DFT results

crystal	space group	system	method	result	measured
trigonal BaMg2Bi2	P-3m1	[0001] axis strained uniaxially by +1.2%	LDA	strain averaged over the two transverse directions -0.285 %	-
Sr2MgB2O6	C2/m	-	PBE	lattice parameter a 9.128 Å; b-axis length 5.190 Å; lattice parameter c 6.197 Å; density 4.093 g/cc; avg. NN distance rNN 1.674 Å; conventional unit cell angle β 118.8 °	a = 9.046, b = 5.158, c = 6.103 Å (single crystal, 113 K, single-crystal X-ray diffraction, on the paper's own axes)
14H-SiC	P3m1	(10-10) in-plane biaxial strain of +1.5%	EDIP (force field)	cell volume per atom 11 Å3/atom	unstrained SiC (P3m1): volume 10.35 Å³/atom (diffraction)
cubic perovskite CaZrO3	-	-	RPBE	cell volume per atom 14 Å3/atom	volume 12.99 Å³/atom (diffraction)